Simulation summary

[PW91] tetragonal hafnium dioxide (remark: doubtful: it includes the strain energy of another functional's geometry): energy relative to the fluorite phase = -25.39 meV/atom
[DFT-PBE] ZrMoN2 (P-3m1), +0.5% biaxial strain in the (0001) plane (remark: doubtful): N(E) within ~0.2 eV of E_F = 0.349 states/eV per atom
[GFN1-xTB (tight binding)] SnSi4Ge5 (No. 160): wavenumber of the lowest-lying optical phonon at the Brillouin zone centre (negative if imaginary) = 32.42 1/cm
[non-SCC DFTB (tight binding)] SiC2 (P-3m1) (remark: without LO-TO splitting): ω_max(Γ) = 1164 1/cm
[PET-OMAD-S+D3(BJ) (machine-learned potential)] InAlSb2 (No. 156), biaxially strained by -1% in the (0001) plane: volume = 30.2 Å³ per atom
[DFT-PBEsol] alpha-MnTe (P63/mmc), +1% uniaxial strain along [1-100] (remark: doubtful): N(E) within ~0.2 eV of E_F = 0.196 states/eV per atom
[PBE0+D3(BJ)-ATM] GeSe2O6 (P21/c): calculated energy band gap = 5.47 eV [lab value: band gap 5.27 eV (powder, optical diffuse reflectance)]
[LDA (VWN)] Hf3S4Se2 (No. 156) (remark: doubtful: it includes the strain energy of another functional's geometry): energy relative to the P-3m1 ordering with 17% unlike pairs = -3.799 meV/atom
[DFT-PBEsol] LaCuOS (P4/nmm), +3% uniaxial strain along [110], other dimensions held: mean nearest-neighbour distance = 2.376 angstrom, distance from sulfur to the closest atom in its first coordination shell = 2.397 angstrom, maximum first-shell bond length around sulfur = 2.397 angstrom
[AM05] HfZr3O8 (P-4m2), +2.4% uniaxial strain along [110] (remark: doubtful): directionally averaged hole effective mass (harmonic mean) = 1.427 mₑ
[WC] HfZrO4 (P21/m) (remark: doubtful: the differences between the cells may be largely numerical noise or rounding): directionally averaged hole effective mass (harmonic mean) = 1.229 mₑ
[Stillinger-Weber (force field)] Zn2CdHgTe4 (No. 111): elastic stiffness constant C44 = 19.76 GPa
[PBE0] Mo2SSe2Te (P3m1), at 4 GPa: calculated energy band gap = 1.34 eV
[MACE-MPA-0 (machine-learned potential)] GdYO2 (No. 160): VRH shear modulus G = 30.00 GPa, modulus of elasticity (Hill average) = 80.33 GPa, elastic stiffness constant C11 = 135.4 GPa, elastic stiffness constant C12 = 77.33 GPa, elastic stiffness constant C13 = 50.15 GPa, elastic stiffness constant C33 = 126.9 GPa
[DFT (LDA)] Ga2SeS (No. 164): volume = 22.2 Å³ per atom
[DFT-PBE] Mg3ZnO4 (No. 221): theoretical density = 4.297 g/cm^3, mean nearest-neighbour distance = 2.138 angstrom, a = 4.276 angstrom, d_min(Zn–any atom) = 2.138 angstrom
[HSE06@PBE] Y2AsPO8 (No. 119): calculated minimum direct energy gap = 6.310 eV
[DFT-PBEsol] NbMoS4, freestanding sheet, in-plane uniaxial ε = +1.5%, ⊥ shortest lattice translation: N(E) within ~0.2 eV of E_F = 0.472 states/eV per atom, strain energy = 2.231 meV/atom, uniaxial stress (tension positive) = 1.672 N/m
[DFT-PBEsol] InGaAlP3 (P3m1), -2% biaxial strain in the (0001) plane: wavenumber of the lowest-lying optical phonon at the Brillouin zone centre (negative if imaginary) = 57.42 1/cm
[DFT-PBEsol] NiCdO4 (No. 74), at 3 gigapascals: maximum first-shell bond length around nickel = 1.881 angstrom, volumetric change = -8.621 %
[DFT (LDA)] CdSiTe2 (No. 187): E_f = 0.13 eV atom⁻¹
[PBE+U] NaMn4AgO8 (Pc): volume = 12.9 Å³ per atom
[DFT-PBE] MnPt3O8 (No. 12): a = 8.948 angstrom, lattice parameter b = 6.227 angstrom, c-axis length = 4.603 angstrom, theoretical density = 9.946 g/cm^3, mean nearest-neighbour distance = 1.962 angstrom, lattice parameter β (conventional cell) = 90.12 deg
[DFT (LDA)] HfCrN2 (P-6m2): volume = 9.6 Å³ per atom
[MACE-MPA-0 (machine-learned potential)] Si3C (No. 160), -4.5% strain along [1-100], no Poisson relaxation: strain energy = 9.742 meV/atom, uniaxial stress σ (positive in tension) = -4.469 GPa
[HSE06@PBE] B1 zinc monoxide: calculated energy band gap = 2.63 eV [lab value: ZnO (hexagonal): band gap 3.2 eV (300 K, direct)]
[EAM (force field)] Fe14CoNi (Cmmm): bulk modulus K = 170 GPa
[DFT-PBEsol] InGa3AlAs5 (No. 5), ordered, space group C2, 50% unlike pairs: E_f = -0.30 eV atom⁻¹
[PBE+D3(BJ)] B1 magnesium telluride, ε_[111] = -2%, uniaxial: a = 5.855 angstrom, theoretical density = 5.029 g/cm^3, mean nearest-neighbour distance = 2.927 angstrom, distance from tellurium to the closest atom in its first coordination shell = 2.927 angstrom, maximum first-shell bond length around tellurium = 2.927 angstrom, mean transverse strain ε_trans = 0.516 % [lab value: unstrained MgTe (wurtzite, P63mc): density 3.85 g/cm³]
[RPBE] B13Ge2 (No. 166): N(E) within ~0.4 eV of E_F = 0.132 states/eV per atom
[DFT-PBE] CdI2-type SiS2 (P-3m1) (remark: doubtful: it includes the strain energy of another functional's geometry): E_f = -0.54 eV atom⁻¹ [lab value: SiS2 (Ibam): formation enthalpy -250.6 kJ/mol (298 K)]
[DFT (LDA)] lanthanum tritelluride (No. 63), +2% strain along [010], no Poisson relaxation: calculated energy band gap = 0.00 eV [lab value: unstrained LaTe3 (Cmcm): band gap 0 eV (a metal, no gap)]